At the PBE+rVV10L level, IrTiBr6 (C2) (remark: doubtful: the gap is so narrow that the bands may be crossed or inverted) shows a computed band gap of 0.06 eV.
At the r2SCAN level, B2AsSb (P-4m2) (+1% biaxial strain in the (001) plane) (remark: without LO-TO splitting) shows a maximum zone-center phonon frequency (no LO-TO splitting) of 668 cm-1.
According to PBEsol, AgIn3 (I4/mmm) (-2% biaxial strain in the (001) plane) has an out-of-plane strain ε_⊥ for the (001) orientation of 2.252 %.
According to HSE06@PBE, W2Zn3Mg3N8 (Pm) (+3% biaxial strain in the (001) plane, other dimensions held) has a computed minimum direct band gap of 4.193 eV.
According to PBEsol, eta-Sn4Au (Ccce) (on the lattice of CuSn4) has a density of states N(E) averaged over approximately E_F ± 0.2 eV of 0.406 states/eV per atom.
At the PBE level, w-boron nitride (P63mc) (at 4 GPa) shows a volume change of -1.048 %.
According to r2SCAN, MnCuSb (I-4m2) has a largest atomic spin magnetic moment of 4.200 μ_B. Measurements on MnCuSb (cubic half-Heusler, F-43m) find an ordered moment of 3.9 μB (for Mn).
According to PBE, Cu2GaAlO4 (P2/m) (at 7.5 GPa) has a conduction-band effective mass of 0.56 m0.
According to HSE06, ScGa2N3 (P63mc) has a computed band gap of 3.24 eV.
According to PBE, Sn2Au2AgIn (Immm) (on the lattice of InCuAu2Sn2) has a computed band gap of 0.00 eV.
According to PBEsol, ZnSnSi2O6 (C2/c) (+1.5% biaxial strain in the (100) plane) has a conduction-band effective mass of 1.03 m0.
At the r2SCAN level, ordered W0.5Mo0.5O3 (P4mm) (+2% biaxial strain in the (001) plane) (remark: doubtful) shows a lattice parameter c of 3.942 angstrom, a mean distance to the closest neighbouring atom of 1.831 angstrom, a minimum first-shell coordination distance d_min of Mo of 1.713 angstrom and an out-of-plane strain ε_⊥ for the (001) orientation of -1.755 %.